Simulation summary

ordered Mg0.5Cd0.5Te (P-4m2) | DFT (LDA) | m_e*: 0.12 m_e
zinc-blende CdS, +1% [110] uniaxial strain | DFT (LDA) | direction-averaged hole mass m_h (harmonic mean): 0.271 m_e | energy relative to the unstrained structure: 0.381 meV per atom | uniaxial stress (+ tensile, − compressive): 0.524 GPa [expt.: unstrained CdS (P63mc): hole mass 0.8 m_e (density-of-states)]
Ga2AlAs3 (I-4m2), biaxially strained by -2.4% in the (001) plane | DFT-r2SCAN (remark: without LO-TO splitting) | highest optical phonon frequency at Γ: 397 cm⁻¹
PtNi7 (Cmmm), biaxially strained by +2.4% in the (001) plane | TM | DOS within ~0.2 eV of E_F: 1.388 states/eV per atom | spin polarisation of the electronic states near the Fermi level: -77.50 % | largest atomic spin magnetic moment: 0.717 μB
CoNi2Cu3Al6 (Pm) | PET-OMat-S (machine-learned potential) | incompressibility: 139 GPa
C6H4BClF3PO2 (C2/c) | HSE06+D3 | average volume per atom: 13.8 A^3/atom
C52H46S4 (P-1) | r²SCAN+D3(BJ) (remark: doubtful) | direction-averaged hole mass m_h (harmonic mean): 7.402 m_e
Ac2HfN2Se2 (I4/mmm) | DFT-PBEsol | speed of sound (shear waves, polycrystal): 2.568 km s⁻¹ | elastic Debye temperature θ_D: 309.1 K
cubic SrHfO3 (Pm-3m) | DFT-r2SCAN | average volume per atom: 13.8 A^3/atom
Ti7CoCu8 (Pmm2) | DFT-r2SCAN | DOS within ~0.4 eV of E_F: 0.621 states/eV per atom
double perovskite Ba2CdOsO6 | DFT-r2SCAN | magnetic moment per atom: 0.20 μ_B/atom
Hf2ZrVN4 (Pmmm), 12 GPa | DFT-PBEsol | calculated E_gap: 0.00 eV
Na2AlH5 (P4/mmm) | SevenNet-l3i5 (machine-learned potential) | ΔH_f: -0.13 eV per atom
MgNa2SnSe4 (I-4), constrained to the MgAg2SnSe4 lattice | DFT-PBEsol (remark: doubtful) | direction-averaged hole mass m_h (harmonic mean): 0.697 m_e
SbCl5 (P2_1/c), 1 GPa | r²SCAN+D4 | average volume per atom: 25.7 A^3/atom [expt.: SbCl5 (P21/c) at ambient pressure: volume 27.27 Å³/atom (diffraction)]
Pt5NiPdSi2 (I-4m2), +1% (001) biaxial strain, out-of-plane dimension fixed | DFT-PBEsol | calculated E_gap: 0.00 eV
Na2PtF6 (P-3m1) | HSE06@PBE | calculated direct band gap: 4.606 eV
FeNi2Ga (P4/mmm) | DFT (LDA) | DOS within ~0.2 eV of E_F: 0.931 states/eV per atom | Fermi-surface average of v_F: 1.928 10⁵ m/s | spin polarisation of the electronic states near the Fermi level: -72.37 % | largest atomic spin magnetic moment: 2.288 μB | magnetocrystalline anisotropy energy (positive for an easy axis): 0.069 meV per atom | magnetocrystalline anisotropy energy per unit volume (positive values favor an easy axis): 1.017 MJ/m³
CrPd3 (I4/mmm), at 10 GPa | r²SCAN+SOC | magnetic moment per atom: 0.82 μ_B/atom
LaO2 (C2/m) | DFT-HSE06 | calculated E_gap: 5.35 eV
BaAl2ZrO6 (I-42m) | DFT-r2SCAN | calculated E_gap: 3.40 eV
Nb2WSe6 (C2/m) | r²SCAN+D3(BJ) | average distance from the W site to its 6 nearest neighbors: 2.596 Å
ordered Ti4Si0.5Ge0.5C2S (Imm2) | DFT-r2SCAN | largest Ti–ligand distance in the first coordination shell: 2.150 Å
Co6SiSb (P4/mmm), -2.25% [001] uniaxial strain | DFT-r2SCAN | DOS within ~0.2 eV of E_F: 0.854 states/eV per atom | spin polarisation of the electronic states near the Fermi level: -66.15 % | largest atomic spin magnetic moment: 1.870 μB
HfTiVTa2C5 (Pm), +2.4% biaxial strain in the (001) plane | DFT-r2SCAN | average volume per atom: 11.1 A^3/atom
Rb2FeF5 (P4/mmm), -1.5% [001] uniaxial strain | PET-OMat-S (machine-learned potential) | average volume per atom: 20.1 A^3/atom [expt.: unstrained Rb2FeF5 (Pnma): volume 16.48 Å³/atom (diffraction)]
Hf2ZrNbS8 (P3m1), uniaxial strain ∥ [1-100]: +1.6%, transverse dimensions constant | rev-vdW-DF2 | DOS within ~0.4 eV of E_F: 0.242 states/eV per atom | energy relative to the unstrained structure: 2.292 meV per atom | uniaxial stress (+ tensile, − compressive): 2.215 GPa
CaPb3Ge2O8 (C2), +1% uniaxial strain along [010], other dimensions held | DFT-HSE06 | calculated E_gap: 4.01 eV
Cr3C2 (P4/mbm), biaxially strained by +1.5% in the (110) plane | DFT-r2SCAN | average volume per atom: 8.5 A^3/atom [expt.: unstrained Cr3C2 (Pnma): volume 8.98 Å³/atom (diffraction)]
Zr2NiSi3 (P6_3/mmc) | SevenNet-0 (machine-learned potential) | average volume per atom: 14.7 A^3/atom
Ba2TiSnO6 (P4/mmm), P4/mmm order with 67% unlike pairs | DFT-r2SCAN | calculated E_gap: 2.97 eV
alpha-KrF2 (I4/mmm) | DFT-r2SCAN (remark: doubtful: it includes the strain energy of another functional's geometry) | relative total energy (P42/mnm phase taken as zero): -10.20 meV per atom